Simulation summary

C6H8As2 (P21/c), under 8 GPa by r2SCAN+D3(BJ) => longest distance from H to its first shell of neighbours 1.088 Å, change in volume -23.83 %
ZrAg6Al (P4/mmm) by hybrid DFT (HSE06) (remark: without LO-TO splitting) => highest zone-center phonon frequency 239 cm-1
SrTiV2O8 (P-3m1), +1.2% biaxial strain in the (11-20) plane by DFT (r2SCAN) => volume 14.9 Å³/atom
Pb5Si4C3 (Pm) by DFT (LDA) => theoretical band gap 0.00 eV
YMn2C2 (I4/mmm), ferromagnetic (110) sheets with alternating magnetization by TASK => net magnetic moment 0.00 μB/atom
HgCdSTe (R3m) by vdW-DF2 => formation energy -0.25 eV/atom
CaCoNiSi2 (I-4m2) by DFT (r2SCAN) => volume 14.9 Å³/atom
SnSe (I4/m), under 2 GPa by DFT (PBEsol) => volume 28.9 Å³/atom; vs experiment: SnSe (Fm-3m) at ambient pressure: volume 27.27 Å³/atom (diffraction)
NbMoPtNi (Pmmm) by DFT (PBEsol) => formation energy -0.32 eV/atom
ScP (Fm-3m), fixed GaP cell by WC+SOC => density of states within about 0.2 eV of the Fermi level 0.134 states/eV per atom
Li2CaMgBr6 (R3), on the lattice of Li2CaMgCl6 by SevenNet-l3i5 (machine-learned potential) => shear modulus (Hill average) 16.99 GPa, Young's modulus (Hill average) 46.25 GPa, elastic constant C11 77.42 GPa, elastic constant C12 44.22 GPa, elastic constant C13 45.41 GPa, elastic constant C33 73.73 GPa
Hf2Ge (I4/mcm), +1.6% (110) biaxial strain by r2SCAN+SOC (remark: doubtful) => density of states within about 0.2 eV of the Fermi level 0.371 states/eV per atom